GGA-PBEsol gives TiCrAlC (space group P3m1) (-3% uniaxial strain along [0001]) a volume per atom of 11.9 Å³ per atom.
Measurements on Cu (Fm-3m) find a volume of 11.50 Å³/atom (diffraction). GGA-PBE gives hcp copper (initial structure: P-3m1) a volume per atom of 12.1 Å³ per atom.
Stillinger-Weber (force field) predicts that CdZn3S2Se2 (space group P3m1) (-2.4% biaxial strain in the (0001) plane) has a volume per atom of 21.7 Å³ per atom.
PET-MAD-S 1.6 (machine-learned potential) predicts that GaAl3N4 (space group Cm) (+0.5% biaxial strain in the (001) plane) has a volume per atom of 10.7 Å³ per atom.